- Cu3Au-type Pd3Sn, -3% biaxial strain in the (111) plane: PET-OMAD-S (machine-learned potential) mean atomic volume 15.1 Å^3/atom [expt.: unstrained Pd3Sn (Pm-3m): volume = 15.61 Å³/atom (diffraction)]
- orthorhombic HfRhGe (space group Pnma): DFT-r2SCAN near-Fermi-level density of states (DOS, window half-width ≈ 0.4 eV) 0.586 states/eV per atom, VRH shear modulus G 87.49 GPa, Young's modulus E in the Hill approximation 227.1 GPa, Poisson's ratio from the Hill-averaged bulk and shear moduli 0.298, polycrystalline P-wave velocity 5.035 km s⁻¹, polycrystalline transverse sound velocity 2.701 km s⁻¹
- orthorhombic Pd2CoNi4 (space group Imm2): DFT-HSE06 magnetic moment per atom 0.88 μB per atom
- hexagonal hafnium ditelluride (HfTe2) (space group P6_3mc): r²SCAN+D3(BJ) near-Fermi-level density of states (DOS, window half-width ≈ 0.2 eV) 0.190 states/eV per atom
- orthorhombic HfZrTi6Ge4 (space group Amm2): SCAN near-Fermi-level density of states (DOS, window half-width ≈ 0.4 eV) 0.926 states/eV per atom
- cubic cesium lead chloride: DFT-r2SCAN mean atomic volume 36.4 Å^3/atom [expt.: volume = 35.22 Å³/atom (diffraction)]
- Ag2HgSiS2Se2 (space group Fmm2): SevenNet-0+D3(BJ) (machine-learned potential) (remark: without LO-TO splitting) highest-frequency Γ mode without LO–TO splitting 473 cm⁻¹
- hexagonal CrIr3 (space group P6_3/mmc), +2.25% uniaxial strain along [0001]: DFT (LDA) (remark: doubtful) strain energy 12.49 meV/atom, stress along the uniaxial loading direction (positive for tension) 13.54 GPa
- triclinic C7H3ClN2O2 (space group P-1): rVV10 (remark: doubtful) directionally averaged hole effective mass (harmonic mean) 3.870 m_e
- orthorhombic NbAu5 (space group Cmmm): MS0 mean atomic volume 17.0 Å^3/atom
- ZrTiGe2Se2 (space group P4mm): DFT-r2SCAN C44 73.33 GPa, Poisson's ratio from the Hill-averaged bulk and shear moduli 0.228, polycrystalline P-wave velocity 5.547 km s⁻¹, polycrystalline transverse sound velocity 3.293 km s⁻¹, θ_D^el 412.5 K
- CoO (space group F-43m), spins up-up-down-down: DFT-HSE06 maximum atom-resolved spin moment 2.340 μ_B [expt.: CoO (NaCl type): ordered moment = 3.8 μB (for Co, low temperature, type 2 structure, moment 11.5 deg from [001], neutron diffraction)]
- hexagonal Mg6MnAs2 (space group P-62m), -0.75% uniaxial strain along [0001]: DFT-PBEsol (remark: doubtful: differences from other cells or methods may come from unequal k-meshes, smearings or other settings) magnetocrystalline anisotropy energy (positive for an easy axis) 0.007 meV/atom, volumetric magnetocrystalline anisotropy K_mc (positive for easy axis, negative for easy plane) 0.058 MJ/m³
- trigonal Zr3CrAl2C2 (space group P3m1): PBEsol+DMFT largest long-lived d-shell local moment in the paramagnetic state 0.715 μ_B, instantaneous d-shell moment (maximum over sites) 2.116 μ_B, ratio of the quasiparticle effective mass to the band mass 1.382
- SnS2 (space group P-6m2): r²SCAN+D3(BJ) theoretical lowest direct bandgap 0.694 eV [expt.: SnS2 (CdI2 type (C6), P-3m1): smallest direct gap = 2.88 eV (direct transition, optical absorption)]
- tetragonal SrCu4Sb4 (space group I4/m): DFT-PBEsol K_0 57 GPa